Simulation summary

(CS2)(S12) in R-3m / HSE / theoretical band gap: 3.3 eV
AsGdGe₃₉S₇Se₃₂ in P1 / HSE / theoretical band gap: 1.6 eV
Cd₂SeTe in I-42d / HSE / theoretical band gap: 1.4 eV
C₂Hg₂Sc₃ in R-3m, NSP calculation / r²SCAN / theoretical band gap: 0.0 eV
Al₂Be₂CsSbTe₄ in P-42₁m / HSE06+D3 / theoretical band gap: 1.9 eV
AuORb in I4/mmm / G0W0 with spin-orbit coupling / theoretical band gap: 3.3 eV
AsTaW₂ in P4/nmm / r²SCAN / theoretical band gap: 0.0 eV
AgNa₂Te₆Y₃ in C2/m / HSE / theoretical band gap: 1.8 eV
AsO₂ in Pnma / G0W0 with spin-orbit coupling / theoretical band gap: 6.7 eV
monoclinic HfO2 in P21/c / HSE / theoretical band gap: 5.7 eV; vs experiment: band gap = 6.0 eV (monoclinic, approximate)
Cu₃La₃Sb₄ in R-3m / r²SCAN+rVV10 / theoretical band gap: 0.0 eV
CdI₆Zn₃ in P2₁/m / r²SCAN+rVV10 / theoretical band gap: 2.6 eV
IrLa₂MgO₆ in P2₁/c / HSE / theoretical band gap: 1.6 eV
CaNdNiTaO6 in Pc / PBE0 (remark: 4f levels left out) / theoretical band gap: 5.9 eV
CuKS₃Zr in Cmcm / HSE / theoretical band gap: 1.5 eV; vs experiment: band gap = 1.4 eV (powder, diffuse reflectance)
N₃ScTi₂ in Immm / HSE / theoretical band gap: 0.0 eV